DFT results

cubic TiRu₂Ge in Fm3̄m by MS2 → lattice constant a 6.023 Å [observed: a = 6.034 Å (polycrystal, 300 K, powder X-ray diffraction)]
trigonal CsNO₃ in P3₁ by BEEF-vdW → lattice constant a 11.329 Å, lattice constant c 8.021 Å [observed: a = 10.95, c = 7.716 Å (II (trigonal), 298 K)]
tetragonal GdLiF₄ in I4₁/a by r2SCAN → lattice constant a 5.206 Å, lattice constant c 10.952 Å
orthorhombic bixbyite Mn₂O₃ by PBEsol → lattice constant a 9.299 Å, lattice constant b 9.319 Å, lattice constant c 9.242 Å [observed: a = 9.408, b = 9.449, c = 9.374 Å (2 K, neutron powder diffraction, on the paper's own axes)]
Y5Sn3 in P63/mcm by vdW-DF3-opt2 → lattice constant a 8.899 Å, lattice constant c 6.515 Å [observed: a = 8.902, c = 6.536 Å (hexagonal, hP16)]
rock-salt HfC in Fm-3m by BEEF-vdW → lattice constant a 4.654 Å [observed: a = 4.635 Å]
MoF5 in C2/m by rVV10 → lattice constant a 9.493 Å, lattice constant b 14.267 Å, lattice constant c 5.028 Å, cell angle β 98.13 degrees [observed: a = 9.472, b = 14.12, c = 5.086 Å (single crystal, 100 K, single-crystal XRD, on the paper's own axes)]
RbFeMo2O8 in P-3m1 by vdW-DF3-opt2 → lattice constant a 5.710 Å, lattice constant c 7.345 Å [observed: a = 5.69, c = 7.48 Å]
cubic SnIrMn in F4̄3m by LAK → lattice constant a 6.241 Å [observed: a = 6.182 Å (diffraction)]
monoclinic NaAsS₂ in P2₁/c by vdW-DF-cx → lattice constant a 5.809 Å, lattice constant b 11.332 Å, lattice constant c 5.556 Å, cell angle β 92.39 degrees
orthorhombic PbTlI₃ in Cmcm by r2SCANh → lattice constant a 4.663 Å, lattice constant b 15.263 Å, lattice constant c 11.875 Å [observed: a = 4.622, b = 14.871, c = 11.814 Å (295 K, powder X-ray diffraction, on the paper's own axes)]
Ba2ZrS4 in I4/mmm by HSEsol → lattice constant a 4.927 Å, lattice constant c 15.602 Å [observed: a = 4.854, c = 15.911 Å (single crystal, 100 K, single-crystal X-ray diffraction)]
monoclinic LuCd₄O₁₀B₃ in Cm by HSE06+D3 → lattice constant a 7.869 Å, lattice constant b 15.627 Å, lattice constant c 3.427 Å, cell angle β 99.70 degrees
alamosite (PbSiO₃) by RPBE → lattice constant a 11.687 Å, lattice constant b 7.320 Å, lattice constant c 13.483 Å, cell angle β 119.70 degrees [observed: a = 11.195, b = 7.037 Å (single crystal, single-crystal X-ray diffraction, on the paper's own axes)]
L12 Pd₃Fe in Pm3̄m by B3LYP → lattice constant a 3.934 Å [observed: a = 3.84 Å (L1_2 (AuCu3 type))]
B11 ZrAg in P4/nmm by optB88-vdW → lattice constant a 3.489 Å, lattice constant c 6.606 Å [observed: a = 3.471, c = 6.603 Å (B11)]
Ni3Ti-type Pd₃Ti by BEEF-vdW → lattice constant a 5.586 Å, lattice constant c 9.130 Å [observed: a = 5.49, c = 8.98 Å (DO24)]
X2 phase Y₂SiO₅ by revPBE → lattice constant a 14.570 Å, lattice constant b 6.868 Å, lattice constant c 10.622 Å, cell angle β 122.00 degrees [observed: a = 14.406, b = 6.728, c = 10.421 Å (diffraction, on the paper's own axes)]
Cu₁₂Sb₄S₁₃ tetrahedrite by vdW-DF3-opt2 → lattice constant a 10.300 Å [observed: a = 10.327 Å (tetrahedrite, 298 K, X-ray diffraction)]
vacancy-ordered double perovskite SnCs₂Br₆ by MS2 → lattice constant a 11.036 Å [observed: a = 10.8 Å]
orthorhombic HgBaS₂ in Pmc2₁ by r2SCANh → lattice constant a 4.242 Å, lattice constant b 14.473 Å, lattice constant c 7.393 Å [observed: a = 4.217, b = 14.409, c = 7.335 Å (296 K, diffraction, on the paper's own axes)]
orthorhombic HgTlCl₃ in Pnma by MS2 → lattice constant a 9.350 Å, lattice constant b 4.401 Å, lattice constant c 13.982 Å [observed: a = 9.16, b = 4.355, c = 14.04 Å (powder X-ray diffraction, on the paper's own axes)]
natalyite (VNaSi₂O₆) by r2SCAN → lattice constant a 9.657 Å, lattice constant b 8.700 Å, lattice constant c 5.293 Å, cell angle β 106.61 degrees [observed: a = 9.634, b = 8.741, c = 5.296 Å (on the paper's own axes)]
rhombohedral Fe₂LuO₄ in R3̄m by rVV10 → lattice constant a 3.439 Å, lattice constant c 25.427 Å [observed: a = 3.433 Å ((1,1)-type)]
Cs2W3O9(TeO3) in P63 by LAK → lattice constant a 7.374 Å, lattice constant c 12.619 Å [observed: a = 7.328, c = 12.408 Å (296 K, diffraction)]
orthorhombic NiYC₂ in Amm2 by r2SCAN+D3 → lattice constant a 3.587 Å, lattice constant b 4.473 Å, lattice constant c 5.962 Å [observed: a = 3.573, b = 4.508, c = 6.035 Å (orthorhombic CeNiC2-type, Amm2 setting, powder XRD, on the paper's own axes)]
B2 AlPd by PBE → lattice constant a 3.076 Å [observed: a = 3.036 Å (CsCl type, high-temperature phase)]
orthorhombic Bi₂Ca in Cmcm by MS2 → lattice constant a 4.757 Å, lattice constant b 16.885 Å, lattice constant c 4.506 Å [observed: a = 4.696, b = 17.081, c = 4.611 Å (orthorhombic ZrSi2 type, 300 K, powder XRD, on the paper's own axes)]
rock salt LaS in Fm3̄m by BLYP → lattice constant a 5.991 Å [observed: a = 5.857 Å (rocksalt, powder XRD)]
orthorhombic Ca₁₀Ge₁₆B₆O₅₁ in Pba2 by PBE0 → lattice constant a 15.126 Å, lattice constant b 26.397 Å, lattice constant c 4.726 Å
A15 Nb₃Ge in Pm3̄n by rev-vdW-DF2 → lattice constant a 5.134 Å [observed: a = 5.142 Å (A15, CVD, unirradiated, about 76 at% Nb, X-ray diffraction)]
M'-TaYO₄ by rev-vdW-DF2 → lattice constant a 5.126 Å, lattice constant b 5.462 Å, lattice constant c 5.313 Å, cell angle β 96.54 degrees [observed: a = 5.295, b = 5.46, c = 5.108 Å (M' monoclinic, 300 K, P2/a setting, powder XRD, on the paper's own axes)]